PET-OMAD-S (machine-learned potential) gives Hf2N2S (P-3m1, No. 164) (at 6 GPa) a Tr(κL)/3 at 300 K of 20.34 W m⁻¹ K⁻¹, a lattice contribution to the thermal conductivity normal to the c axis at 300 K of 24.80 W m⁻¹ K⁻¹, a κL along the c axis at 300 K of 11.42 W m⁻¹ K⁻¹ and an isotopically pure lattice thermal conductivity κ_pure at 300 K, averaged over x, y and z of 20.73 W m⁻¹ K⁻¹. PET-OMAD-S (machine-learned potential) gives AuCu3-type LaPd3 (remark: without LO-TO splitting) a highest optical phonon frequency at Γ of 220 cm-1. r2SCAN predicts that ZrRuNiSi2 (I-4m2, No. 119) has a lattice constant a of 3.817 angstrom, a c of 9.926 angstrom, a mass per unit volume of 7.052 g/cm³ and a mean distance to the closest neighbouring atom of 2.442 angstrom. PBEsol predicts that MoNbSi (P3m1) has a mass per unit volume of 7.441 g/cm³, a mean distance to the closest neighbouring atom of 2.529 angstrom, a lattice constant a of 3.190 angstrom, a c of 5.493 angstrom and a mean distance d_avg of the 6 nearest atoms from the Mo site of 2.595 angstrom. PBE predicts that D022 NbAl3 (+2% uniaxial strain along [110], other dimensions held) has a calculated band gap Eg of 0.0 eV. In experiments on unstrained NbAl3 (tI8 (Al3Ti type), I4/mmm), the band gap is 0 eV (a metal, no gap). PET-MAD-S 1.6 (machine-learned potential) predicts that HfNbSi (P3m1, No. 156) has a cell volume per atom of 19 Å^3/atom. HSE06 predicts that GeSi3 (P-4m2, No. 115) (+1.5% shear strain between [110] and [001]) has a calculated minimum direct energy gap of 1.351 eV. PBE+SOC predicts that rock-salt TiC (Fm-3m) has a mean density of states in a window of roughly ±0.4 eV centred on EF of 0.159 states/eV per atom. HSE06@PBE gives MgO (at 3 GPa) a calculated minimum direct energy gap of 6.663 eV. When MgO (magnesia, Fm-3m) at ambient pressure is measured, the band gap is 7.8 eV. PBEsol predicts that AlBN2 (R3m, No. 160) (remark: without LO-TO splitting) has a highest optical phonon frequency at Γ of 1022 cm-1. LDA predicts that Hf2TaC3 (P-3m1, No. 164) has a formation energy from the elements of -0.9 eV/atom. PBE predicts that hcp Pb (P63/mmc) (remark: doubtful) has a Fermi-surface average of vF of 10.67 10⁵ m/s. HSE03 predicts that CuScO2 (R-3m, No. 166) (on the lattice of CuGaO2) has a calculated band gap Eg of 3.0 eV. When unstrained CuScO2 (3-layer polytype, R-3m) is measured, the optical gap is 3.88 eV (powder, UV-vis absorption spectra). PBEsol predicts that tiemannite (HgSe) (at 8 GPa) has a cell volume per atom of 26 Å^3/atom. When HgSe (F-43m) at ambient pressure is measured, the volume is 27.98 Å³/atom (diffraction). SCAN predicts that NaNCO (R3m) has a directionally averaged hole effective mass (harmonic mean) of 2.306 mₑ. LDA predicts that zinc-blende InP (F-43m) (at 4 GPa) has an elastic stiffness c44 of 45.63 GPa, a Poisson's ratio from the Hill-averaged bulk and shear moduli of 0.334, a longitudinal sound velocity vl (polycrystalline) of 5.093 km/s, a vt (polycrystal) of 2.546 km/s and a Debye temperature (elastic) of 296.4 K. In the lab, InP (F-43m) at ambient pressure shows a C44 of 46 GPa, a longitudinal speed of sound of 4.99 km/s and a transverse speed of sound of 3.1 km/s. In the lab, InP (sphalerite, F-43m) at ambient pressure shows a Debye temperature of 412 K (140 K, calorimetric, from heat capacity at the stated temperature). In the lab, InP (zincblende, F-43m) shows a Poisson's ratio of 0.369 (300 K, stress and strain within {111} plane; derived from measured elastic constants, ultrasonic wave velocity). RPBE predicts that CaBr2 (Fm-3m) has a cell volume per atom of 32 Å^3/atom. When CaBr2 (Pnnm) is measured, the volume is 32.74 Å³/atom (diffraction). PBE gives beta-La (remark: doubtful) a mean density of states in a window of roughly ±0.2 eV centred on EF of 1.937 states/eV per atom and a Fermi-surface average of vF of 3.857 10⁵ m/s. PET-OMAD-S (machine-learned potential) gives AlBP2 (P-4m2) (at 15 GPa) a cell volume per atom of 14 Å^3/atom. PBEsol gives HfSiO4 (I41/amd) a G_Hill of 111.0 GPa, a VRH Young's modulus of 287.7 GPa, an elastic stiffness c11 of 441.3 GPa, an elastic stiffness c12 of 73.41 GPa, an elastic stiffness c13 of 152.9 GPa and an elastic stiffness c33 of 491.8 GPa. Experimentally, HfSiO4 (I41/amd) has a Young's modulus of 297 GPa (powder, nanoindentation). GLLB-SC predicts that TiSiC2 (P3m1, No. 156) (+2% uniaxial strain along [0001], other dimensions held) (remark: doubtful) has a directionally averaged hole effective mass (harmonic mean) of 0.619 mₑ. PET-OMat-S (machine-learned potential) gives TlInS2 (I4/mcm, No. 140) a formation energy from the elements of -0.5 eV/atom. PET-OMAD-S (machine-learned potential) predicts that face-centered tetragonal In (+1% biaxial strain in the (110) plane) (remark: doubtful) has a cell volume per atom of 26 Å^3/atom. When unstrained In (I4/mmm) is measured, the volume is 26.02 Å³/atom (diffraction). PBEsol gives LuBi2O4Br (P4/mmm, No. 123) (on the lattice of LuBi2O4Cl) a calculated band gap Eg of 1.1 eV.